First-principles data

HfZrTi2Se8 (C222) (-2.25% biaxial strain in the (010) plane) was studied in GFN1-xTB (tight binding), where its strain energy equals 11.72 meV/atom and its average of the two in-plane principal stresses (tension taken as positive) equals -3.159 GPa.
When InSb (F-43m) is measured, the shear modulus is 22.1 GPa (isotropic average of measured elastic constants). When InSb (zincblende, F-43m) is measured, the Young's modulus is 61.9 GPa (isotropic polycrystal average). Within PBE, wurtzite indium(III) antimonide (P63mc, no. 186) (remark: doubtful) is found to have a shear modulus (VRH average) of 18.39 GPa, an E_Hill of 47.28 GPa, a C11 of 62.91 GPa, a C12 of 28.11 GPa, a C13 of 18.05 GPa and a C33 of 76.05 GPa.
When unstrained EuSe (NaCl type, Fm-3m) is measured, the ordered moment is 6.96 μB (for Eu, extrapolated to 0 K). europium(II) selenide (Fm-3m, no. 225) (on the lattice of EuS) was studied in PBE, where its Fermi velocity averaged over the Fermi surface equals 3.206 10⁵ m/s and its maximum site-projected spin moment equals 7.000 Bohr magnetons.
ordered Si0.5Ge0.5 (P63/mmc, no. 194) was studied in r2SCAN, where its cell volume per atom equals 17.8 Å³/atom.
HfO6SnZn2 (R3, no. 146) was studied in PBEsol (remark: without LO-TO splitting), where its top zone-centre optical mode equals 720 1/cm.
Within PBEsol, GeN4Si2 (Imma, no. 74) (+0.8% biaxial strain in the (001) plane) is found to have a CBM effective mass of 0.32 m_0.
Within LDA, O6TiZn2Zr (R-3, no. 148) (R-3 order with 100% unlike pairs) is found to have a hole effective mass mh* harmonically averaged over directions of 1.987 m_0.
Within BLYP, B2NP (P3m1, no. 156) (+1% uniaxial strain along [1-100]) is found to have a strain energy of 0.849 meV/atom and a uniaxial normal stress (compression negative) of 3.065 GPa.
Experimentally, MgF2 (rutile type, P42/mnm) has a Debye temperature of 602 K (derived from elastic constants). MgF2 (Pbcn) was studied in CHGNet 0.3.0 (machine-learned potential), where its elastic Debye temperature θD equals 531.2 K.
Within PBE+D3(BJ), cadmium(II) chloride (R-3m, no. 166) (remark: doubtful) is found to have a birefringence n∥ − n⊥ relative to the optic axis of -0.175.
AuCuNa4P2 (C2/m, no. 12) (-1.5% biaxial strain in the (100) plane) was studied in PBE+D3(BJ), where its calculated minimum direct energy gap equals 0.502 eV.
ordered Cd0.75Hg0.25Te (Pm, no. 6) (+3% uniaxial strain along [010], other dimensions held) was studied in optB88-vdW, where its strain energy equals 4.976 meV/atom and its uniaxial normal stress (compression negative) equals 1.381 GPa.
Mo2NbTa2W (Cmm2, no. 35) (-0.5% biaxial strain in the (100) plane) was studied in PBEsol, where its cell volume per atom equals 16.3 Å³/atom.
Within PBE, BiSn (Fm-3m) (-1% uniaxial strain along [110]) (remark: doubtful: the k-mesh, or the interpolation on it, may be too coarse) is found to have a density of states N(E) averaged over approximately EF ± 0.2 eV of 0.614 states/eV per atom and a Fermi velocity averaged over the Fermi surface of 12.62 10⁵ m/s.
ordered Hf0.5Zr0.5N (P-6m2, no. 187) was studied in PET-OMat-S (machine-learned potential), where its C44 equals 79.35 GPa, its Poisson's ratio (Voigt–Reuss–Hill average) equals 0.270, its polycrystalline longitudinal sound velocity equals 6.259 km/s, its polycrystalline shear wave velocity equals 3.515 km/s and its elastic Debye temperature θD equals 505.7 K.
Within PBE, Al3AsSb2 (P3m1, no. 156) is found to have a cell volume per atom of 27.8 Å³/atom.
GeSi3 (P-4m2) (-3% biaxial strain in the (100) plane) was studied in r2SCAN, where its cell volume per atom equals 19.8 Å³/atom.
Within SevenNet-0 (machine-learned potential), scandium aluminate (R3m, no. 160) is found to have a min. optical phonon freq. at Γ (imag. as negative) of 201.3 1/cm.
orthorhombic NiGe (Pnma) (+1% biaxial strain in the (001) plane) was studied in PBEsol, where its density of states N(E) averaged over approximately EF ± 0.2 eV equals 0.291 states/eV per atom, its strain energy equals 1.603 meV/atom and its average of the two in-plane principal stresses (tension taken as positive) equals 2.067 GPa.
HgPbSe2 (P4mm) (at 2 GPa) was studied in rVV10 (remark: doubtful), where its density of states N(E) averaged over approximately EF ± 0.2 eV equals 0.330 states/eV per atom and its Fermi velocity averaged over the Fermi surface equals 6.623 10⁵ m/s.
Ge3Pt7Si5Ti (Pm, no. 6) was studied in PBE, where its ΔHf equals -0.54 eV atom⁻¹.
Within TPSS, CaO8Pt3Sr (R3m, no. 160) is found to have a calculated Eg of 0.96 eV.
ordered ZnS0.75Se0.25 (P3m1, no. 156) (-2% uniaxial strain along [11-20]) was studied in PBEsol, where its average Poisson strain equals 0.589 %.
Within PET-MAD-S 1.6 (machine-learned potential), β-AuCd (+0.8% biaxial strain in the (001) plane) is found to have a strain energy of -0.048 meV/atom and an average of the two in-plane principal stresses (tension taken as positive) of 0.021 GPa.